DFT results

formula  space group  case  method  remark  result  measured
ZrHfSe₂Te₂  P2/m, monoclinic  nanosheet, 1 layer  PBE+D3(BJ)  -  mean distance to the nearest neighbour 2.747 Å; height between the outermost atoms 3.777 Å; lattice constant a 3.762 Å; lattice constant b 6.635 Å  -
ordered W₀.₅Mo₀.₅O₃  Pm, monoclinic  nanosheet, 2 layers  rev-vdW-DF2  -  calculated smallest direct gap 1.709 eV  -
FeOCl (ferric oxychloride)  P2/c, monoclinic  substitutional Sn on the Fe site (Sn(Fe)), 1 in 12  r2SCAN  -  net spin moment of the cell 4.001 μB; largest spin moment on one atom 3.959 μB  -
Hf₃GeO₈  P-43m, cubic  neutral missing O atom (v(O)) (4-fold site), 24-atom cell, from the pure elements  PBEsol  doubtful: it includes the strain energy of another functional's geometry  formation energy 4.33 eV  -
monoclinic hafnium dioxide  P2₁/c, monoclinic  (001) surface plane, 5.2 Å film  PW91  -  calculated band gap 4.26 eV  bulk HfO2 (monoclinic, P21/c): band gap 5.7 eV
Mo₃WS₆Se₂  P3m1, trigonal  -  PBE+D3(BJ)  -  calculated widest gap near the Fermi level 0.308 eV; calculated gap between filled and empty levels 0.308 eV  -
γ-InSe  R3m  sheet, 2 layers  vdW-DF-cx  -  electron affinity 4.60 eV  InSe (layered, R3m): electron affinity 4.45 eV (few layers)
Si5C4Ge  Imm2  B substituting for C (site 1 of 2), 25% B  PBEsol  -  density of states within about 0.4 eV of the Fermi level 0.088 states/eV per atom  -
ordered Zr₀.₅Ti₀.₅Si₂  Amm2, orthorhombic  (010) surface plane, 5.4 Å film  LDA  -  density of states within about 0.2 eV of the Fermi level 0.788 states/eV per atom  -
beta-GaSe  P63/mmc  Sb substituting for Se, 1 in 16  PBE+D4  doubtful  net spin moment of the cell 0.135 μB; largest spin moment on one atom 0.046 μB  -
ordered Sn₀.₅Si₀.₅O₂  Pc, monoclinic  -  r2SCAN  -  lattice constant a 5.236 Å; lattice constant b 5.303 Å; lattice constant c 9.075 Å; β of the conventional cell 125.2 °  -
ZnTa₂S₄  P-3m1, trigonal  -  PBE+D3(BJ)  -  volume 16.9 Å³ per atom  -
TaTiSi₄  F222, orthorhombic  (110) surface plane, 8.3 Å film  RPBE  -  calculated band gap 0.00 eV  -
rock-salt tin monotelluride  Fm-3m, cubic  substitutional Sb on the Te site (Sb(Te)), 1 in 16  PBE  -  calculated gap between filled and empty levels 0.000 eV  -
Th₂AsPTe₂  P-4m2, tetragonal  -  PBEsol  -  bulk modulus 86 GPa  -
SnSSe  P63mc  As substituting for Se, under +0.75% of biaxial strain in the (0001) plane (on the ordered crystal's own axes), 1 in 8  HSE06+D3(BJ)  doubtful  net spin moment of the cell 1 μB  -
Pt₂Mo  Immm, orthorhombic  -  PBEsol  -  lattice constant a 2.743 Å; lattice constant b 3.934 Å; lattice constant c 8.261 Å; density 18.11 g/cm³; mean distance to the nearest neighbour 2.714 Å; shortest distance between two atoms 2.700 Å  a = 2.765, b = 3.938, c = 8.296 Å (diffraction, on the paper's own axes)
D022-Ga₃Ti  -  -  PBE  -  calculated band gap 0.00 eV  band gap 0 eV (tetragonal, a metal, no gap)
PtSnS₄  C2/m, monoclinic  nanosheet, 3 layers  LDA  -  cleavage energy 0.25 J/m²  -
TiPt2Se6  P-3m1  neutral Ti vacancy, 36-atom cell, from the pure elements  rev-vdW-DF2  doubtful: it includes the strain energy of another functional's geometry  formation energy 4.61 eV  -
beta-germanium(IV) nitride  -  (0001) surface plane, 4.6 Å film  HSE06@PBE  -  calculated band gap 1.55 eV  -
Nb2AsP  Imm2  (010) surface, 5.1 Å film  WC  doubtful: it includes the strain energy of another functional's geometry  surface energy 2.80 J/m²  -
4H-germanium  -  (0001) surface plane, 13.1 Å film, hydrogen-capped  PBEsol  -  ionization energy 4.32 eV  -
ordered Ta₀.₇₅Nb₀.₂₅N  C2, monoclinic  -  SevenNet-0 (machine-learned potential)  -  shear modulus (Hill average) 147.5 GPa; Young's modulus (Hill average) 385.2 GPa; highest zone-centre vibration of the computed cell 527.5 cm⁻¹; energy of mixing from NbN and TaN in the I41md structure -4.579 meV/atom; Poisson's ratio (Hill average) 0.306; longitudinal speed of sound in a polycrystal 6.357 km/s  -